Hf3 In2 Pd1 Pt2 Zn1 (space group Amm2), (0 1 0) facet, 12.9 Å slab
functional: HSE06
computed band gap E_g: 0.0 eV

Sr2CrN3 (space group P-1)
functional: r2SCAN
atomic volume: 16 Å^3/atom
lab value: volume = 15.60 Å³/atom (173 K, diffraction)

Cu1 Ni4 (space group I4/m)
functional: PBEsol
lattice constant a: 5.503 angstrom
unit-cell parameter c: 3.481 angstrom
ρ_calc: 9.399 g/cm^3
average nearest-neighbor distance: 2.445 angstrom
minimum distance between any two atoms: 2.442 angstrom

ordered Ga₀.₈Al₀.₂As (space group Cm), (0 1 0) facet, 4.0 Å slab
functional: HSE06@PBE
VBM depth below vacuum: 5.7 eV